[LAK] PbSnSTe [No. 123]: computed band gap = 0.00 eV
[rVV10] C26H12Se8 [No. 2]: E_form = 0.17 eV atom⁻¹
[PET-MAD-S 1.6 (machine-learned potential)] Sc2Cu2Al [No. 127]: volume per atom = 17.0 Å^3/atom
[EAM (force field)] Fe2Ni7 [No. 189] (remark: without LO-TO splitting): highest optical phonon frequency at Γ = 398 1/cm
[PET-OMat-S (machine-learned potential)] CoAgCu6 [Pmm2]: bulk modulus = 138 GPa
[r2SCAN meta-GGA] Pb5MgSeTe5 [No. 156]: electron effective mass = 0.25 m0
[r2SCAN+D3(BJ)] indium monosulfide (InS) [No. 194], at 4 GPa: volume per atom = 24.1 Å^3/atom [observed: InS (Pnnm) at ambient pressure: volume = 23.29 Å³/atom (diffraction)]
[r2SCAN meta-GGA] Pd7PbAs2 [I4/mmm]: volume per atom = 16.9 Å^3/atom
[r2SCAN meta-GGA] Zr4N5 [No. 87]: cell parameter a = 7.263 Å, unit cell dimension c = 4.460 Å, ρ_calc = 6.139 g/cm^3, avg. NN distance rNN = 2.190 Å, shortest bond length from N to its first coordination sphere = 2.185 Å, first-shell N bond distance (max.) = 2.406 Å
[WC] titanium dioxide(H): computed smallest direct gap = 2.624 eV [observed: TiO2 (anatase, I41/amd): smallest direct gap = 3.5 eV]
[DFT-LDA] V3Nb3Ge2Si [No. 189] (remark: doubtful): volume per atom = 14.6 Å^3/atom
[DD-r2SCANH] BaAl2SnO6 [No. 148], on the lattice of BaAl2PbO6: computed band gap = 6.65 eV